DFT results

formula, space group, case, method, remark, E_form [eV atom⁻¹], measured
MgRh2Ta, "P4/mmm, tetragonal", -, PBEsol, -, -0.5, -
gamma AlTi, -, -, PBEsol, -, -0.4, formation enthalpy = -72.7 kJ/mol
C4HfSi3, "P-43m, cubic", "Imm2-ordered, unlike-pair fraction 50%", PET-OMat-S (machine-learned potential), -, 0.0, -
Rh3Al3Si, R-3m, -, HSE06, -, -1.0, -
TlAu2BiCl6, R-3, -, MS-PBEl, doubtful: it includes the strain energy of another functional's geometry, -0.5, -
Co6Rh, "C2/m, monoclinic", -, r²SCAN, doubtful: it includes the strain energy of another functional's geometry, 0.0, -
RhRu7, "Fm-3m, cubic", -, HSE06, -, 0.1, -
Ba2Bi5Sn, "I4mm, tetragonal", -, PBEsol, -, -0.5, -
Nb2ReS8Ta, "P-6m2, hexagonal", -, r²SCAN+D3(BJ), -, -1.1, -
O2PbS2SrZn2, "P3m1, trigonal", -, rev-vdW-DF2, -, -1.5, -
CaHfSe3, "Amm2, orthorhombic", -, PET-MAD-S 1.6 (machine-learned potential), -, -1.5, -
CI5NS2, P-1, -, rev-vdW-DF2, -, 0.0, -
Ge2Ni, "Fm-3m, cubic", -, r²SCAN, -, -0.1, -
FeNb6Pd, "Pm-3, cubic", -, LDA, -, -0.1, -
BePb2SnTe4, "P2/m, monoclinic", -, SevenNet-l3i5 (machine-learned potential), -, -0.2, -
VSn2PtS8, P2/m, -, vdW-DF2, doubtful: it includes the strain energy of another functional's geometry, -0.5, -
CaCr2O5, "P2_1/m, monoclinic", -, HSE06, not the ground state; doubtful: it includes the strain energy of another functional's geometry, -2.2, -
Al2InP2Sb, "Imm2, orthorhombic", -, PBEsol, -, -0.3, -
Sr2CoGe2O7, P-421m, -, PBE+U, -, -2.5, -
Co2FeRh, "I4/mmm, tetragonal", -, PBEsol, -, 0.1, -
Pb2STe, "P4/mmm, tetragonal", -, rSCAN, -, -0.5, -
CdPb4S5, "I4, tetragonal", -, PET-OMAD-S (machine-learned potential), -, -0.5, -
CoInRuZr, "F-43m, cubic", -, PBEsol, -, -0.3, -
Li3BiSe4, I4/mmm, -, r²SCAN, -, -0.7, -